First-principles data

Q: What does r2SCAN+rVV10 give for monoclinic Zn2Sn2Sb3P [No. 5]?
A: The calculated density is 5.54 g/cc, the energy above the lowest-energy combination of other phases is 21 meV per atom and the crystal binding energy relative to isolated atoms is 2.89 eV atom⁻¹.

Task: estimate the r2SCAN+rVV10 result for monoclinic P4O6 (phosphorus trioxide) [No. 11].
Answer: STH level depth 2.31 eV and stabilisation energy of the self-trapped hole relative to the delocalised hole 0.965 eV

Task: estimate the PBEsol result for C40 niobium disilicide [No. 180].
Answer: bulk modulus 188 GPa
Measurements on it find a bulk modulus of 191.5 GPa (single crystal, resonant ultrasound spectroscopy).

Task: estimate the r2SCAN+rVV10 result for ZrTi [Pm-3m] (no spin).
Answer: formation enthalpy 0.2 eV atom⁻¹

Task: estimate the r²SCAN result for the cubic Mo3PdPtN (100) surface [No. 198].
Answer: workfunction 4.3 eV

Q: What does r²SCAN give for monoclinic Zr5Ge2 [No. 15]?
A: The magnetization M is 0.0 Bohr magnetons per atom.

Q: What does r²SCAN give for cubic TaZn3 [No. 221]?
A: The calculated density is 10.66 g/cc, the crystal binding energy relative to isolated atoms is 3.20 eV atom⁻¹ and the D(EF) is 0.288 per eV per atom.

Q: What does r2SCAN+U+rVV10 give for ilmenite-type ZnMnO3?
A: The rigidity modulus is 67 GPa and the Young's modulus (Y) is 180 GPa.

Task: estimate the r2SCAN+rVV10 result for orthorhombic Na2MgBr2Cl2 [No. 55].
Answer: calculated electronic band gap 4.8 eV

Q: What does a hybrid's calculation of manganese's light (HSE06 ΔSCF on r2SCAN+U's structure, scaled to measurement) give for rhombohedral LiMgF3 [No. 161]?
A: The Eem(Mn²⁺) is 2.113 eV.

Q: What does the study of a defect (r2SCAN, against HSE06's band edges) give for Ca on the Y site in monoclinic YWN3 [No. 15]?
A: The defect formation energy for a midgap Fermi level, minimized over the allowed atomic chemical potentials is 1.26 eV.

Q: What does PBEsol give for NiAs-type PtSn?
A: The average energy of a set of vacancies is 1.47 eV.

Q: What does r²SCAN give for tetragonal LaMgSi [No. 139]?
A: The calculated density is 4.25 g/cc, the energy above the lowest-energy combination of other phases is 24 meV per atom, the crystal binding energy relative to isolated atoms is 4.02 eV atom⁻¹ and the D(EF) is 0.41 per eV per atom.

Task: estimate the r²SCAN result for cubic Hf7Te [No. 225].
Answer: elongation of the equilibrium crystal shape 1, equilibrium morphology flatness 1, dominant facet family's share of the equilibrium crystal shape (ECS) area 47 %, surface energy weighted by Wulff facet area fractions 1.59 J m⁻², energy of formation for a particle 5 nanometres in size 0.189 eV atom⁻¹ and ECS sphericity 0.95

Task: estimate the r2SCAN+rVV10 result for orthorhombic Pt3SnBi2 [No. 63].
Answer: formation enthalpy -0.4 eV atom⁻¹

Q: What does r²SCAN give for monoclinic MnZnBi [No. 11]?
A: The elongation of the equilibrium crystal shape is 1.01, the equilibrium morphology flatness is 2.11, the dominant facet family's share of the equilibrium crystal shape (ECS) area is 47 %, the surface energy weighted by Wulff facet area fractions is 0.484 J m⁻², the energy of formation for a particle 5 nanometres in size is 0.105 eV atom⁻¹ and the ECS sphericity is 0.81.

Task: estimate the PBEsol result for hexagonal ThRu3Si2 [No. 191].
Answer: magnetization M 0.0 Bohr magnetons per atom

Task: estimate the HSE06 result for cubic LiCaAs [No. 216].
Answer: calculated direct band gap 2.42 eV, calculated electronic band gap Eg with SOC included 1.61 eV, calculated density 3.27 g/cc and energy above the lowest-energy combination of other phases 236 meV per atom

Q: What does HSE06 give for antifluorite magnesium germanide?
A: The calculated direct band gap is 1.72 eV, the calculated electronic band gap Eg with SOC included is 0.45 eV, the calculated density is 3.10 g/cc and the energy above the lowest-energy combination of other phases is -74 meV per atom.
Experimentally, Mg2Ge (Fm-3m) has a smallest direct gap of 1.64 eV, a band gap of 0.57 eV (optical indirect gap) and a density of 3.08 g/cm³ (antifluorite).

Task: estimate the r2SCAN+rVV10 result for the tetragonal Ga4GeSb2Se (211) surface [No. 121].
Answer: surface energy σ 0.8 J m⁻²

Q: What does r²SCAN give for orthorhombic MnAl2 [No. 71] (no spin)?
A: The cell volume per atom is 13 A^3/atom.

Q: What does r²SCAN give for alpha-manganese arsenide?
A: The max. atomic moment is 3.74 μB, the saturation magnetization is 1.23 T, the modulus of the electron spin polarization P(EF) is 8 % and the ferromagnetic stabilization energy relative to the lowest competing magnetic order is 75 meV per magnetic atom.
When it is measured, the ordered moment is 2.7 μB (NiAs type, powder, for Mn, 293 K, magnetic form factor extrapolated to zero scattering vector, neutron diffraction) and the saturation magnetisation is 0.84 T (293 K).

Q: What does DD-RSH-CAM with spin-orbit coupling give for cubic Zn3N2 (zinc nitride) [No. 206]?
A: The calculated difference between the lowest direct and fundamental band gaps (E_dir − Eg) in DD-RSH-CAM is 0.00 eV.

Task: estimate the r²SCAN result for tetragonal Hf5N4 [No. 87] (no spin).
Answer: cell volume per atom 13 A^3/atom

Task: estimate the PBEsol result for tetragonal La4Ir [No. 141].
Answer: calculated density 7.54 g/cc, energy above the lowest-energy combination of other phases 38 meV per atom and D(EF) 1.25 per eV per atom

Q: What does r²SCAN give for tetragonal AgHg2GaS4 [No. 121]?
A: The ion-clamped dielectric constant (r²SCAN) is 7.98.

Task: estimate the PBEsol result for the (101) surface of ZrAuGa2 [P4/mmm].
Answer: workfunction 4.2 eV

Q: What does HSE06 give for rhombohedral Y3InO6 [No. 148]?
A: The formation enthalpy is -3.2 eV atom⁻¹.

Q: What does r²SCAN give for Ba2As [P-3m1]?
A: The calculated density is 3.58 g/cc, the energy above the lowest-energy combination of other phases is 36 meV per atom, the crystal binding energy relative to isolated atoms is 3.40 eV atom⁻¹ and the D(EF) is 0.47 per eV per atom.

Q: What does r2SCAN+rVV10 give for AgIn2SbTe2 [Cm]?
A: The bulk modulus is 44 GPa.

Task: estimate the r2SCAN+rVV10 result for monoclinic AgCuSnTe3 [No. 11] (element: Sn).
Answer: site-to-site spread in ¹¹⁹Sn isomer shift (δ_max − δ_min) 0.00 mm/s and ¹¹⁹Sn QS 0.21 mm/s

Q: What does PBEsol give for tetragonal Cr3Ni12Zn [No. 123]?
A: The formation enthalpy is 0.0 eV atom⁻¹.